First-principles data

CuGe2P3 in Cc, at 1 GPa
functional: r²SCAN
a-axis lattice constant: 6.510 angstrom
cell length b: 11.30 angstrom
cell parameter along the c axis: 6.523 angstrom
density: 4.422 g cm⁻³
average nearest-neighbor distance ⟨dNN⟩: 2.259 angstrom
average P-site bond length (4 nearest neighbors): 2.308 angstrom
experiment: CuGe2P3 (phase not stated) at ambient pressure: density = 4.318 g/cm³

monoclinic VReSe₄ in Cm, P = 2 GPa
functional: r²SCAN+D3(BJ)
a-axis lattice constant: 12.71 angstrom
cell length b: 3.227 angstrom
cell parameter along the c axis: 5.787 angstrom
density: 7.924 g cm⁻³
average nearest-neighbor distance ⟨dNN⟩: 2.472 angstrom
min. Se–1NN distance: 2.429 angstrom

wolframite-type MgWO4 in P2/c, +1% biaxial strain in the (001) plane
functional: HSE06
a-axis lattice constant: 4.736 angstrom
cell length b: 5.741 angstrom
cell parameter along the c axis: 4.896 angstrom
density: 6.789 g cm⁻³
average nearest-neighbor distance ⟨dNN⟩: 1.874 angstrom
min. W–1NN distance: 1.791 angstrom
experiment: MgWO4 (wolframite, P2/c): a = 4.689, b = 5.675, c = 4.928 Å (powder x-ray diffraction, on the paper's own axes); unstrained MgWO4 (P2/c): density = 6.89 g/cm³

dry ice (CO₂), P = 1.5 GPa
functional: HSE06+D3
a-axis lattice constant: 5.441 angstrom
density: 1.815 g cm⁻³
average nearest-neighbor distance ⟨dNN⟩: 1.161 angstrom
min. O–1NN distance: 1.161 angstrom
longest O–X distance (X = first-shell neighbor): 1.161 angstrom
(V − V0)/V0: -12.16 %
experiment: CO2 (pyrite type, Pa-3) at ambient pressure: a = 5.63 Å (solid); CO2 (solid, Pa-3) at ambient pressure: density = 1.56 g/cm³ (solid)

trigonal Mg₃Nb₆O₁₁ in P3̄m1, -1.5% biaxial strain parallel to (0001)
functional: HSE06
a-axis lattice constant: 5.933 angstrom
cell parameter along the c axis: 7.523 angstrom
density: 5.838 g cm⁻³
average nearest-neighbor distance ⟨dNN⟩: 2.023 angstrom
min. O–1NN distance: 1.960 angstrom
longest O–X distance (X = first-shell neighbor): 2.199 angstrom
experiment: unstrained Mg3Nb6O11 (P-3m1): a = 6.042, c = 7.466 Å (single crystal, single-crystal X-ray diffraction)

monoclinic ScGa₃Al₃N₇ in Cm
functional: r²SCAN
a-axis lattice constant: 10.55 angstrom
cell length b: 3.177 angstrom
cell parameter along the c axis: 9.556 angstrom
density: 4.512 g cm⁻³
average nearest-neighbor distance ⟨dNN⟩: 1.916 angstrom
β (conventional cell): 95.47 degrees

Hf3Zr6Ti3Fe2Se4 in P31m, at 3 GPa
functional: r²SCAN
a-axis lattice constant: 7.368 angstrom
cell parameter along the c axis: 6.870 angstrom
density: 8.503 g cm⁻³
average nearest-neighbor distance ⟨dNN⟩: 2.654 angstrom
min. Ti–1NN distance: 2.774 angstrom
longest Ti–X distance (X = first-shell neighbor): 3.459 angstrom

rhombohedral RhCu₆ in R3̄m
functional: r²SCAN
a-axis lattice constant: 4.068 angstrom
cell parameter along the c axis: 17.48 angstrom
density: 9.629 g cm⁻³
average nearest-neighbor distance ⟨dNN⟩: 2.435 angstrom